Simulation summary

When Mg5In [R32, No. 155] (cell parameters taken from Mg5Au) is calculated with GGA-PBEsol (remark: doubtful), the DOS near E_F (about ±0.2 eV) is 0.397 states/eV per atom.
When Nb2CSi [Pmmn, No. 59] (under an applied pressure of 3 GPa) is calculated with AM05, the DOS near E_F (about ±0.2 eV) is 0.612 states/eV per atom.
We ran r²SCAN on CoTaSi2 [Pmmm] and found that its average volume per atom is 13 Å3/atom.
When antiperovskite Sc3InC is calculated with GGA-PBEsol, the crystallographic density D_x is 4.750 g/cm3, the mean nearest-neighbour distance is 2.440 Å, the lattice parameter a is 4.506 Å and the ⟨d⟩ from the Sc site to its 2 NNs is 2.253 Å. As measured, it has a = 4.54 Å (powder).
When dicobalt silicide [P63/mmc, No. 194] is calculated with GGA-PBEsol, the formation enthalpy is -0.4 eV/atom. In experiments on Co2Si (Pnma), the formation enthalpy is -115.9 kJ/mol, or -0.4004 eV/atom (298 K).
We ran PET-OMat-S (machine-learned potential) on W2Ni [I4/mmm, No. 139] and found that its formation enthalpy is 0.3 eV/atom.
We ran MACE-MPA-0 (machine-learned potential) on nickel monosilicide [Pmmn, No. 59] (remark: doubtful; without LO-TO splitting) and found that its highest optical phonon frequency at Γ is 346 cm⁻¹. In the lab, NiSi (Pnma) shows a highest zone-centre phonon of 398 cm⁻¹ (film, Raman scattering at room temperature).
We ran GGA-PBE on MnP-type platinum silicide (ε_biax = -1.2% in the (001) plane) and found that its DOS near E_F (about ±0.2 eV) is 0.254 states/eV per atom, its energy relative to the unstrained structure is 3.849 meV/atom and its avg. in-plane stress (+ = tension) is -3.145 GPa.
We ran PBE+D4 on rock-salt GaP [Fm-3m] and found that its bulk modulus is 98 GPa. As measured, GaP (zincblende, F-43m) has a bulk modulus of 88.7 GPa.
We ran rigid-ion Morse (force field) on BaAl2TiO6 [R32] (remark: without LO-TO splitting) and found that its highest optical phonon frequency at Γ is 847 cm⁻¹.
When Ta3NbTi2C6 [C2, No. 5] is calculated with GGA-PBEsol (remark: doubtful: it includes the strain energy of another functional's geometry), the formation enthalpy is -0.8 eV/atom.
When Pb2BiNbO6 [P4/mmm, No. 123] is calculated with GGA-PBEsol (remark: doubtful: it includes the strain energy of another functional's geometry), the formation enthalpy is -1.5 eV/atom.